Crystal  Space group  Case  Theory  Remark  Computed band-gap energy [eV]  experiment
AgBiIn<sub>6</sub>  P4/mmm  -  DFT (PBEsol)  -  0.0  -
FeSbTe  P2<sub>1</sub>/c  -  hybrid DFT (HSE06)  -  0.8  -
Au<sub>5</sub>NiSb  P4/mmm  -  hybrid DFT (HSE06)  -  0.0  -
AlGa<sub>2</sub>P<sub>3</sub>  F222  -  DFT (r2SCAN)  -  0.0  -
Al<sub>3</sub>As<sub>2</sub>Sb  P-3m1  -  DFT (r2SCAN)  -  0.0  -
O<sub>8</sub>Sn<sub>2</sub>TaV  Immm  -  PBEsol+DMFT  -  1.2  -
MoZr<sub>8</sub>  I4/mmm  -  hybrid DFT (HSE06)  -  0.0  -
Y2Sc2O  P4/mmm  at 8 GPa  OFR2  -  0.0  -
AgCuO<sub>4</sub>Sc<sub>2</sub>  C2/m  at 3 GPa  DFT (r2SCAN)  -  2.5  -
MnTi  P4/nmm  -  PBEsol+DMFT  -  0.0  -
C4H6N4O3Se2  P-1  at 3 GPa  DD-RSH-CAM  -  5.5  -
MoS<sub>2</sub>Se<sub>2</sub>Ti  P3m1  +3% uniaxial strain along [11-20], other dimensions held  HSE06+D3(BJ)  -  0.0  -
C<sub>2</sub>Lu  C2/c  -  HSE12s  -  0.0  C2Lu (I4/mmm): band gap = 0 eV (a metal, no gap)
C<sub>6</sub>FeN<sub>6</sub>Pb<sub>2</sub>  P-3  -  HISS  -  5.3  -
B<sub>3</sub>W<sub>2</sub>  Imm2  +1% biaxial strain in the (100) plane, other dimensions held  DFT (r2SCAN)  -  0.0  -
EuMg2  P6/mmm  -  N12  -  0.0  -
HfTa  Pm-3m  -0.75% biaxial strain in the (001) plane  r2SCAN-L  -  0.0  -
FeGeHfRu  F-43m  on the lattice of TiRuFeGe  DFT (PBEsol)  doubtful: the gap is so narrow that the bands may be crossed or inverted  0.0  -
U₂N₂Te  I4/mmm  -  DFT (r2SCAN)  -  0.0  -
Ba<sub>3</sub>MoO<sub>6</sub>  C2/m  -  DFT (r2SCAN)  -  2.3  -
AgAu<sub>4</sub>Ca<sub>2</sub>In<sub>6</sub>Y<sub>4</sub>Zn  Imm2  -  HISS  -  0.0  -
Pb<sub>2</sub>SSe<sub>7</sub>Sn<sub>6</sub>  Cm  -1% biaxial strain in the (010) plane  hybrid DFT (HSE06)  -  0.9  -
Ba<sub>2</sub>O<sub>6</sub>SbTl  Fm-3m  -  hybrid DFT (HSE06)  -  1.2  -
AgAuLiTaTe<sub>4</sub>  P222  -  hybrid DFT (HSE06)  -  1.5  -
InAlSe3  Cmc21  -  DD-RSH-CAM  -  2.5  -
HfN<sub>2</sub>W  P-6  +1.6% biaxial strain in the (10-10) plane  hybrid DFT (HSE06)  -  0.0  -
C<sub>34</sub>H<sub>44</sub>  P-1  at 1.5 GPa  GW (G0W0 from r2SCAN)  -  3.1  -
LuCl3  P63/m  on the lattice of NpCl3  hybrid DFT (HSE06)  -  5.8  -
PtTe<sub>2</sub>  P-3m1  -  HSE12s  -  0.0  PtTe2 (1T monolayer, P-3m1): band gap = 0.51 eV (monolayer, film, scanning tunneling spectroscopy)
Ba<sub>2</sub>O<sub>2</sub>Se<sub>2</sub>Zr  I4/mmm  on the lattice of Sr2ZrO2Se2  DD-RSH-CAM+SOC  -  2.5  -
B<sub>4</sub>Ca<sub>2</sub>GaO<sub>14</sub>Sc<sub>3</sub>  R3  on the lattice of Ca2Al3GaB4O14  DFT (PBEsol)  -  4.8  -
ordered MgSe<sub>0.75</sub>S<sub>0.25</sub>  P-43m  -  DFT (LDA)  -  2.5  -